Computed values

BiTaO4 in I41/a by HSE => computed VBM–CBM gap 4.59 eV [measured: BiTaO4 (P-1): band gap 2.77 eV (powder, UV-visible diffuse reflectance)]
2H-vanadium(IV) sulfide by HSE06+D3(BJ) (remark: doubtful) => computed VBM–CBM gap 0.26 eV
ordered CaAs0.25P2.75 in P1, #1, biaxial ε∥ = +2%, (100) plane by GW (G₀W₀@PBE) => computed VBM–CBM gap 1.77 eV
HfPt2Ga in P63/mmc, #194, biaxial ε∥ = +1.5%, (11-20) plane by WC => computed VBM–CBM gap 0.00 eV